First-principles data

LaZnHfAs₃ [P2₁/m]; r2SCAN+D3(BJ)-ATM; mean atomic volume: 22.7 A^3/atom
La₂SnN [R3̄m]; PBEsol; mean atomic volume: 24.4 A^3/atom
Sn₃Se₂Te [C2/c]; PET-MAD-S 1.6 (machine-learned potential); mean atomic volume: 29.2 A^3/atom
BiTaO₄ (bismuth tantalate) [Cmc2₁]; vdW-DF; mean atomic volume: 14.7 A^3/atom; vs measured: BiTaO4 (Pnna): volume = 13.72 Å³/atom (diffraction)
Ag₂HgSiO₄ [I4̄2m]; r²SCAN; mean atomic volume: 14.5 A^3/atom
Ti₄CuAg [P4/mmm]; EAM (force field); mean atomic volume: 16.8 A^3/atom
Sr2HgO2Br2 [C2/m]; LDA; mean atomic volume: 22.1 A^3/atom
BaSnSSe [Pmm2]; SCAN; mean atomic volume: 32.0 A^3/atom
Mg₂ZnO₃ [I4/mmm], -0.8% strain applied along the [001] axis; TM; mean atomic volume: 9.5 A^3/atom
Rh3NiGa2 [P-3m1]; HSE06; mean atomic volume: 13.2 A^3/atom
BaAlSn [P6̄m2]; PET-OMat-S (machine-learned potential); mean atomic volume: 32.8 A^3/atom
Ti₂Si [P6̄2m]; MS1; mean atomic volume: 15.8 A^3/atom
B3N2As [P3m1], at 8 GPa; r²SCAN; mean atomic volume: 8.0 A^3/atom
Na₆AsPS₈ [Pm]; PBEsol; mean atomic volume: 26.3 A^3/atom
Ti₂Ru₃IrAl₂ [P4/mmm]; r2SCAN+SOC; mean atomic volume: 13.9 A^3/atom
SnSi₅C₆ [P3m1]; PET-OMat-S (machine-learned potential); mean atomic volume: 11.4 A^3/atom
Ag₂B₂TeS₂Se [C2]; r²SCAN; mean atomic volume: 18.5 A^3/atom
RhSn₂ [I4/mcm], +3% equibiaxial strain in (110); LDA; mean atomic volume: 19.7 A^3/atom; vs measured: unstrained RhSn2 (I4/mcm): volume = 19.37 Å³/atom (diffraction)
wurtzite HgTe [P63mc]; Stillinger-Weber (force field); mean atomic volume: 33.7 A^3/atom; vs measured: HgTe (F-43m): volume = 34.01 Å³/atom (diffraction)
BeTe [F-43m], -1% uniaxial strain along [001]; r²SCAN; mean atomic volume: 22.6 A^3/atom
Mg3Y6CuNi2 [Cmmm]; r²SCAN; mean atomic volume: 23.9 A^3/atom
wurtzite zinc telluride [P6₃mc]; r²SCAN; mean atomic volume: 28.6 A^3/atom; vs measured: volume = 27.59 Å³/atom (diffraction)
AuZn₅ [P6̄2m], 5 GPa; TM; mean atomic volume: 13.7 A^3/atom
NaPt2Se3 [R-3m]; r2SCAN0; mean atomic volume: 22.8 A^3/atom
HgSc4As4Se [R3m]; HSE06; mean atomic volume: 28.6 A^3/atom
SrGaTlS₄ [P4/nbm]; PBEsol; mean atomic volume: 24.0 A^3/atom
low-pressure magnesium boron nitride, +0.75% equibiaxial strain in (0001); rev-vdW-DF2; mean atomic volume: 12.9 A^3/atom; vs measured: unstrained Mg3BN3 (P63/mmc): volume = 12.46 Å³/atom (diffraction)
InBi (indium bismuthide) [P4/nmm]; PET-OMat-S (machine-learned potential); mean atomic volume: 31.4 A^3/atom; vs measured: volume = 29.88 Å³/atom (diffraction)
HfTiRh2As2 [P-4m2]; r2SCAN+rVV10; mean atomic volume: 17.4 A^3/atom
Si₃GeSn₂ [P3m1], -0.75% equibiaxial strain in (0001); vdW-DF3-opt2; mean atomic volume: 25.2 A^3/atom
GaAlO2 [R-3m]; HSE06; mean atomic volume: 10.3 A^3/atom
Hf₃S₂Se₂Te₂ [C2/m]; HSE06+D3(BJ); mean atomic volume: 24.9 A^3/atom